Calculations on K3InCl6 in Fm-3m (at 1.5 GPa) with PET-MAD-S 1.6 (machine-learned potential) yield an atomic volume of 29.8 Å³ per atom. As measured, K3InCl6 (P21/c) at ambient pressure has a volume of 27.65 Å³/atom (295 K, diffraction).

Calculations on monoclinic TaNb$_2$N$_3$ in Cm (-2.4% biaxial strain parallel to (001)) with r2SCAN yield an atomic volume of 10.5 Å³ per atom.

With PET-OMat-S (machine-learned potential), we obtain for trigonal ordered ZnS$_{0.5}$Te$_{0.5}$ in P3m1 an atomic volume of 24.8 Å³ per atom.

With EAM (force field), we obtain for η2-AlCu an atomic volume of 13.4 Å³ per atom. When it is measured, the volume is 14.03 Å³/atom (diffraction).

With LDA, we obtain for HfZn3 in Pm-3m an atomic volume of 14.8 Å³ per atom.

With PBEsol, we obtain for rhombohedral HfTaSi$_2$ in R$\bar{3}$m (uniaxial [11$\bar{2}$0] strain of +2%) an atomic volume of 17.6 Å³ per atom.

With MACE-MPA-0 (machine-learned potential), we obtain for PtPd2NiSi4 in Pm (-2% biaxial strain in the (001) plane) an atomic volume of 14.0 Å³ per atom.

With EAM (force field), we obtain for tetragonal TiCu in P4/nmm (-4.5% biaxial strain parallel to (001)) an atomic volume of 14.6 Å³ per atom. In experiments on unstrained TiCu (P4/nmm), the volume is 14.22 Å³/atom (diffraction).

With PW91, we obtain for rock-salt lanthanum monophosphide in Fm$\bar{3}$m an atomic volume of 27.7 Å³ per atom. When LaP (Fm-3m) is measured, the volume is 27.18 Å³/atom (diffraction).

With PBEsol, we obtain for tetragonal TiNbO$_4$ in I$\bar{4}$m2 (at 2.5 GPa) an atomic volume of 11.9 Å³ per atom.

With GFN1-xTB (tight binding), we obtain for tetragonal ordered Ge$_{0.75}$Sn$_{0.25}$ in P$\bar{4}$m2 an atomic volume of 26.1 Å³ per atom.

Calculations on monoclinic ordered PdGe$_{0.5}$Si$_{0.5}$ in P2$_1$ with PBE yield an atomic volume of 15.7 Å³ per atom.

With GFN1-xTB (tight binding), we obtain for tetragonal ordered Si$_{0.5}$Ge$_{0.5}$ in I$\bar{4}$m2 (remark: doubtful: it relaxed to a cell whose proportions differ from the given one's by over 8%) an atomic volume of 17.9 Å³ per atom.

Calculations on gamma-TaNO (+2% biaxial strain parallel to (001)) with PBEsol yield an atomic volume of 13.7 Å³ per atom. As measured, unstrained TaNO (C2/m) has a volume of 13.51 Å³/atom (diffraction).

Calculations on tetragonal TlAlAs$_2$ in P4/mmm (at 1.5 GPa) with PBE+D3(BJ) yield an atomic volume of 20.8 Å³ per atom.

Calculations on hexagonal close-packed nickel with SevenNet-0 (machine-learned potential) yield an atomic volume of 10.8 Å³ per atom. In experiments on Ni (Fm-3m), the volume is 10.94 Å³/atom (293 K, diffraction).

Calculations on monoclinic ordered Si$_{1.5}$Ge$_{1.5}$N$_4$ in Pm (+2.25% biaxial strain parallel to (010)) with PBEsol yield an atomic volume of 11.9 Å³ per atom.

Calculations on tetragonal MnZn$_3$ in P4/mmm (+2.25% biaxial strain parallel to (100)) with PET-OMat-S (machine-learned potential) yield an atomic volume of 13.2 Å³ per atom. Measurements on unstrained MnZn3 (Pm-3m) find a volume of 14.38 Å³/atom (diffraction).

With SevenNet-0 (machine-learned potential), we obtain for monoclinic Co$_2$AgAl$_3$ in Cm (at 4.5 GPa) an atomic volume of 13.2 Å³ per atom.

With PBE, we obtain for Cu3Al3N2F6 in P-4m2 (at 2 GPa) an atomic volume of 10.6 Å³ per atom.

Calculations on cubic perovskite cesium calcium tribromide with LDA yield an atomic volume of 34.0 Å³ per atom.

Calculations on orthorhombic ditantalum pentoxide in Pmmn (-1.5% biaxial strain parallel to (001)) with PBE yield an atomic volume of 13.9 Å³ per atom. Experimentally, unstrained Ta2O5 (Pmmm) has a volume of 12.73 Å³/atom (diffraction).

With r2SCAN, we obtain for GeSi3 in P3m1 an atomic volume of 20.7 Å³ per atom.

With r2SCAN, we obtain for hexagonal CaCuGeSe$_3$ in P$\bar{6}$ an atomic volume of 23.5 Å³ per atom.